Formula & Space group & System & Theory & Remark & Calculated energy band gap [eV] & observed \\
\hline
monoclinic TaSn$_{2}$PtS$_{8}$ & P2/m, no. 10 & -0.5% biaxial strain in the (001) plane & DFT-LDA & - & 0.00 & - \\
orthorhombic Cd$_{3}$HgTe$_{4}$ & Amm2, no. 38 & - & PBE0-1/3 & - & 2.10 & Cd0.75Hg0.25Te (alloy, F-43m): optical gap = 1.15 eV (film, electrodeposited as x = 0.72, annealed at 300 C with Hg loss, optical absorption) \\
B2 RuAl & Pm-3m & +1.6% biaxial strain in the (110) plane, other dimensions held & HISS+SOC & - & 0.00 & unstrained RuAl (Pm-3m): band gap = 0 eV (metallic, no gap) \\
cubic VRuFeIn & F$\bar{4}$3m, no. 216 & - & r2SCAN meta-GGA & doubtful: a missing or small moment may come from starting with too little spin, or none & 0.00 & - \\
Pb2CdS3 & Immm & - & LAK & - & 1.24 & - \\
triclinic C$_{11}$H$_{15}$CuCl$_{2}$N$_{2}$O$_{2}$ & P1, no. 1 & at 4 GPa & rVV10 & doubtful: the cell isn't fully relaxed & 0.51 & - \\
naphthalene (C$_{10}$H$_{8}$) & - & - & HSE06+D3(BJ) & - & 3.89 & optical gap = 3.9 eV (lowest singlet exciton) \\
tetragonal Mg$_{2}$AgAlSe$_{4}$ & I$\bar{4}$2m, no. 121 & - & HSE06 hybrid DFT & - & 2.87 & - \\
trigonal In$_{2}$AlPAs$_{2}$ & P3m1, no. 156 & at 6 GPa & HSE12s & - & 1.60 & - \\
C12H10CuN12 & P-1 & - & HSE06+D3(BJ) & - & 3.77 & - \\
tetragonal Ir$_{3}$Ni & P4/mmm, no. 123 & - & DFT (PBEsol) & - & 0.00 & - \\
trigonal Fe$_{2}$Al$_{3}$ & P$\bar{3}$m1, no. 164 & on the lattice of Fe2Ga3 & DFT (PBEsol) & - & 0.00 & - \\
monoclinic Pb$_{4}$Sn$_{2}$S$_{3}$Se$_{3}$ & Cm, no. 8 & -1.5% biaxial strain in the (100) plane, other dimensions held & HSE06 hybrid DFT & - & 0.41 & - \\
MgZnO2 & C2/m & at 4 GPa & DFT (PBEsol) & - & 2.15 & Mg0.5Zn0.5O (alloy): band gap = 4.5 eV (film, metastable solid solution) \\
monoclinic CoCu$_{7}$ & P2/m, no. 10 & on the lattice of AgCu7 & DFT (PBEsol) & - & 0.00 & - \\
γ-lead tetragermanate & - & +1.2% uniaxial strain along [100] & GW (G₀W₀@r2SCAN) & - & 5.43 & - \\
TiAl2 & Cmmm & at 6 GPa & DFT (PBEsol) & - & 0.00 & - \\
rhombohedral Sr$_{3}$Y$_{4}$O$_{9}$ & R3, no. 146 & - & BEEF-vdW & - & 3.90 & - \\
orthorhombic strontium stannate & Pnma, no. 62 & +1.8% shear strain between [001] and [010] & RS-DDH & - & 4.38 & unstrained SrSnO3 (Pnma): band gap = 4.0 eV (approximate value) \\
AuTaBr6 & R-3 & - & r2SCAN meta-GGA & - & 1.02 & - \\
orthorhombic YAuOS & Cmme, no. 67 & - & rVV10 & - & 0.46 & - \\
trigonal beryllium selenide & P$\bar{3}$m1, no. 164 & - & B1WC & - & 3.79 & BeSe (F-43m): band gap = 4.0 eV \\
trigonal W$_{2}$VSe$_{4}$Te$_{2}$ & P3m1, no. 156 & - & HSE06+D3(BJ) & doubtful & 0.43 & - \\
tetragonal In$_{4}$BiS$_{3}$ & I4/mmm, no. 139 & at 3 GPa & r2SCAN meta-GGA & - & 0.00 & - \\